Calculated properties

At the r2SCAN meta-GGA level, A15 Nb3Te shows a resistivity at 300 K of 34.0 μΩ cm. At the DFT (PBEsol) level, intermetallic FeCo3 [#123] shows a resistivity at 300 K of 3.5 μΩ cm. At the r2SCAN meta-GGA level, the magnesium nickel germanide MgNiGe [#62] shows a resistivity at 300 K of 18.0 μΩ cm. According to r2SCAN meta-GGA, intermetallic ScMo [#129] has a resistivity at 300 K of 19.0 μΩ cm. At the PBEsol + SOC level, the calcium platinum silicide CaPtSi3 [#107] shows a resistivity at 300 K of 24.0 μΩ cm. According to r2SCAN meta-GGA, intermetallic Ho2Ni2Pb [#65] has a resistivity at 300 K of 24.0 μΩ cm. At the DFT (PBEsol) level, MnSn [P6/mmm] shows a resistivity at 300 K of 77.0 μΩ cm. At the r2SCAN meta-GGA level, the lanthanum zinc germanide LaZn3Ge [#63] shows a resistivity at 300 K of 21.0 μΩ cm. According to DFT (PBEsol), MnCoGe [P3m1] has a resistivity at 300 K of 49.0 μΩ cm. At the r2SCAN meta-GGA level, intermetallic Y3RhIn5 [#189] shows a resistivity at 300 K of 27.0 μΩ cm. At the PBEsol + SOC level, intermetallic ZrPtCu4 [#216] shows a resistivity at 300 K of 30.0 μΩ cm. At the r2SCAN meta-GGA level, Ni3S2 [R32] shows a resistivity at 300 K of 18.0 μΩ cm. According to r2SCAN meta-GGA, Y2AgAu3Al4 [P-4m2] has a resistivity at 300 K of 17.0 μΩ cm. Experimentally, FePt4 (alloy, Fm-3m) has a resistivity of 107 μΩ cm (295 K, dc four-probe). At the DFT (PBEsol) level, intermetallic FePt4 [#87] shows a resistivity at 300 K of 34.0 μΩ cm. According to PBEsol + SOC, Ge5Te6 [#166] has a resistivity at 300 K of 60.0 μΩ cm. According to DFT (PBEsol), intermetallic Co2Pd [#139] has a resistivity at 300 K of 3.0 μΩ cm.